First-principles data

[r2SCAN+D3(BJ)] WMo3S6Se2 [Cm], at 6 GPa: volume per atom = 17.0 Å³/atom
[DFT-PBE] Ba2TiNbSe6 [P-3m1]: volume per atom = 27.3 Å³/atom
[SevenNet-0 (machine-learned potential)] YTaN2F2 [P-4m2]: volume per atom = 12.2 Å³/atom
[DFT-r2SCAN] WMoS3O [P1]: volume per atom = 16.0 Å³/atom
[DFT-PBEsol] AgCuMn2As2 [P-4m2]: volume per atom = 14.9 Å³/atom
[DFT-PBEsol] ordered W0.5Mo0.5O3 [Cmm2], uniaxial [001] strain of -1.5%: volume per atom = 13.9 Å³/atom
[DFT-PBEsol] MnFeNi2 [P4/mmm]: volume per atom = 10.8 Å³/atom
[MACE-MPA-0+D3(BJ) (machine-learned potential)] ordered Sn0.5Si0.5O2 [Cmmm]: volume per atom = 10.1 Å³/atom
[DFT-PBE] TiNbAlC [P-3m1], (0001)-plane biaxial strain: -0.75%: volume per atom = 14.2 Å³/atom
[r2SCAN+rVV10] Pb4HgSnTe6 [P-3m1]: volume per atom = 32.6 Å³/atom
[DFT-PBE] Sc3Y2AlN6 [P3m1]: volume per atom = 14.5 Å³/atom
[vdW-DF2] Li3AgAuCl5 [Imm2]: volume per atom = 21.1 Å³/atom
[DFT-PBEsol] La2Au2GeIn [P3m1], uniaxial [1-100] strain of +1%: volume per atom = 24.2 Å³/atom
[rSCAN] GaAl3P2As2 [R3m]: volume per atom = 21.6 Å³/atom
[MACE-MPA-0 (machine-learned potential)] InScO2 [P63/mmc]: volume per atom = 14.8 Å³/atom
[PET-MAD-S 1.6+D3(BJ) (machine-learned potential)] Bi2Sb2Se3Te3 [Cm], (001)-plane biaxial strain: +3%: volume per atom = 31.9 Å³/atom
[DFT-PBEsol] Sc6InN7 [R-3m], (0001)-plane biaxial strain: +1.5%: volume per atom = 11.6 Å³/atom
[DFT (LDA)] ordered InAs0.5Sb0.5 [C222], uniaxial [100] strain of -1.5%: volume per atom = 23.9 Å³/atom
[DFT-PBEsol] β-silicon nitride, (11-20)-plane biaxial strain: +2.25%: volume per atom = 10.8 Å³/atom [lab value: unstrained Si3N4 (P63/m): volume = 10.42 Å³/atom (diffraction)]
[MACE-MPA-0 (machine-learned potential)] ordered W0.5Mo0.5Ru3 [P-6m2]: volume per atom = 14.5 Å³/atom
[PET-MAD-S 1.6+D3(BJ) (machine-learned potential)] Rb2CsScF6 [I4/m]: volume per atom = 20.0 Å³/atom
[WC] GaAl2PAs2 [P3m1], (0001)-plane biaxial strain: +2%: volume per atom = 22.8 Å³/atom
[DFT-PBE] YScSi2O7 [C2], (001)-plane biaxial strain: -0.75%: volume per atom = 12.4 Å³/atom
[PET-OMAD-S (machine-learned potential)] ordered Mg0.5Zn0.5Se [R3m]: volume per atom = 24.2 Å³/atom
[DFT-PBE] ordered Ru2Ge0.5Si0.5 [P-6]: volume per atom = 14.1 Å³/atom
[PET-MAD-S 1.6+D3(BJ) (machine-learned potential)] Mo4S3Se4Te [Cm], +0.8% uniaxial strain along [010]: volume per atom = 20.3 Å³/atom
[optB88-vdW] rhodium [Fm-3m]: volume per atom = 14.0 Å³/atom [lab value: volume = 13.75 Å³/atom (diffraction)]
[DFT (LDA)] cinnabar-phase mercury selenide: volume per atom = 22.3 Å³/atom [lab value: HgSe (F-43m): volume = 27.98 Å³/atom (diffraction)]
[rev-vdW-DF2] ZnPbS2 [P4mm], at 1 gigapascals: volume per atom = 22.1 Å³/atom
[MACE-MPA-0+D3(BJ) (machine-learned potential)] AlPS4 [I222], +2.4% biaxial strain in the (001) plane (remark: doubtful: it relaxed to a cell whose proportions differ from the given one's by over 8%): volume per atom = 24.6 Å³/atom [lab value: unstrained AlPS4 (P222): volume = 23.99 Å³/atom (diffraction)]
[DFT-PBE] NbIr2 [P6_422], at 4.5 gigapascals: volume per atom = 15.6 Å³/atom
[DFT-PBE] Ca4PBiO [I4mm]: volume per atom = 24.8 Å³/atom